Q: What does DFT-PBEsol give for Th2Sn3Bi3 in R-3m?
A: The atomic volume is 27.5 Å^3/atom.

Task: estimate the DFT-PBE result for WIrO6 in P4/mmm (-1% biaxial strain in the (100) plane).
Answer: atomic volume 13.5 Å^3/atom

Q: What does DFT (LDA) give for Ti7CN6 in R-3m?
A: The N(E) within ~0.4 eV of EF is 0.396 states/eV per atom.

Q: What does SevenNet-l3i5 (machine-learned potential) give for Sr2HfMnO6 in P4/mmm (+3% strain applied along the [100] axis) (remark: not the ground state)?
A: The atomic volume is 13.4 Å^3/atom.

Task: estimate the DFT-HSE06 result for an isolated sheet of AgSbBr4.
Answer: theoretical bandgap 2.42 eV

Q: What does SCAN give for beta-tritin tetranitride in P6_3/m (-3% (0001) biaxial strain)?
A: The atomic volume is 16.0 Å^3/atom.

Task: estimate the DFT-PBE result for CaRh2O4 in Fd-3m (+3% shear deformation between [001] and [110]) (remark: doubtful).
Answer: hole eff. mass (directional harmonic avg.) 2.249 mₑ

Q: What does PET-OMat-S (machine-learned potential) give for Fe3Ni5 in Pmm2?
A: The polycrystalline shear modulus in the Voigt-Reuss-Hill approximation is 79.44 GPa and the VRH Young's modulus is 206.5 GPa.

Task: estimate the DFT-PBEsol result for carbon dioxide in C2 (-1.5% (001) biaxial strain) (remark: doubtful).
Answer: me* 1.67 mₑ

Q: What does DFT-r2SCAN give for zinc-blende SiGe in F-43m (remark: doubtful: it includes the strain energy of another functional's geometry)?
A: The heat of formation is 0.02 eV per atom.

Q: What does PET-OMat-S (machine-learned potential) give for Co3PtNi3 in R3m (+1% strain applied along the [0001] axis)?
A: The strain energy Es is 1.163 meV per atom and the stress along the uniaxial loading direction (positive for tension) is 3.120 GPa.

Q: What does PET-OMat-S (machine-learned potential) give for 8H-carborundum (+1.5% (10-10) biaxial strain)?
A: The atomic volume is 10.7 Å^3/atom.
Experiment gives unstrained SiC (8-layer polytype, P63mc) a volume of 10.34 Å³/atom (diffraction).

Task: estimate the optB88-vdW result for columbite titanium(IV) oxide (remark: doubtful).
Answer: me* 2.13 mₑ
Experimentally, TiO2 (anatase, I41/amd) has an electron mass of 1 m_e (single crystal).

Q: What does DFT-r2SCAN give for ScTe in P63/mmc?
A: The atomic volume is 25.5 Å^3/atom.
When it is measured, the volume is 24.71 Å³/atom (293 K, diffraction).

Task: estimate the PET-OMAD-S+D3(BJ) (machine-learned potential) result for In2PCl in R3m.
Answer: lowest optical phonon frequency at Γ (imaginary shown as negative) 37.36 cm-1

Q: What does DFT-r2SCAN give for InAlO3 in Cm (remark: doubtful: it includes the strain energy of another functional's geometry)?
A: The heat of formation is -2.44 eV per atom.

Q: What does DFT-PBE give for a sheet of ZrSnSe4 (-1.2% uniaxial strain in its plane, at right angles to a shortest lattice vector)?
A: The in-plane lateral strain is 0.493 %.

Task: estimate the DFT-r2SCAN result for K4CrPtF12 in R-3m (remark: doubtful).
Answer: N(E) within ~0.4 eV of EF 0.209 states/eV per atom and near-EF spin polarization 89.68 %

Q: What does DFT-r2SCAN give for Ag3CoO3 in P4_2/mnm?
A: The maximum atom-resolved spin moment is 1.790 μB.

Q: What does DFT-r2SCAN give for SnSi5C6 in Cm (-1.2% (001) biaxial strain)?
A: The maximum first-shell bond length around tin is 2.124 Å and the out-of-plane strain ε⊥ for the (001) orientation is 0.559 %.

Q: What does DFT-PBE give for CaCuTiO4 in I4mm?
A: The density ρ is 4.565 g/cc, the mean nearest-neighbour distance is 1.998 Å, the lattice constant a is 3.711 Å, the unit-cell edge length c is 11.38 Å and the average distance from the Ca site to its 8 nearest neighbors is 2.443 Å.

Q: What does DFT-HSE06 give for an isolated sheet of HfZrSe4 (εxx = +3%, other strain components zero, x ∥ shortest lattice vector)?
A: The IP is 6.03 eV.

Q: What does DFT-r2SCAN give for elemental selenium in C2/m (P = 1 GPa)?
A: The lattice constant a is 6.866 Å, the unit-cell edge length b is 3.792 Å, the unit-cell edge length c is 5.192 Å, the density ρ is 5.824 g/cc, the mean nearest-neighbour distance is 2.639 Å and the minimum first-shell distance around Se is 2.616 Å.
Measurements on Se (gray (metallic), hexagonal, P3121) at ambient pressure find a density of 4.81 g/cm³ (293 K).

Task: estimate the rSCAN result for GeSi2O6 in C222.
Answer: me* 0.54 mₑ

Q: What does HSE06@PBE give for PbBrI in P3m1?
A: The theoretical smallest direct gap is 3.077 eV.

Task: estimate the optB88-vdW result for Ti2NbN3 in I4/mmm (+2.4% biaxial strain parallel to (001), zero out-of-plane strain).
Answer: N(E) within ~0.2 eV of EF 0.463 states/eV per atom

Task: estimate the PET-OMat-S (machine-learned potential) result for CuZrWO6 in P4_2nm.
Answer: atomic volume 12.1 Å^3/atom

Q: What does PET-OMAD-S (machine-learned potential) give for ZrTiSi2 in Pmmm?
A: The heat of formation is -0.60 eV per atom.

Task: estimate the DFT-PBEsol result for PdAuSn2 in P-3m1.
Answer: N(E) within ~0.2 eV of EF 0.358 states/eV per atom and average vF 9.466 10⁵ m/s

Task: estimate the PBE+D3(BJ) result for BiTaTe4 in P-6m2.
Answer: density ρ 8.788 g/cc, mean nearest-neighbour distance 2.967 Å, lattice constant a 3.692 Å, unit-cell edge length c 14.41 Å and average distance from the Te site to its 3 nearest neighbors 2.967 Å

Task: estimate the PET-OMat-S (machine-learned potential) result for an isolated sheet of tantalum disulphide.
Answer: lowest optical phonon frequency at Γ (imaginary shown as negative) 227.2 cm-1

Task: estimate the DFT (LDA) result for SnSiO4 in Ima2.
Answer: lowest optical phonon frequency at Γ (imaginary shown as negative) -140.6 cm-1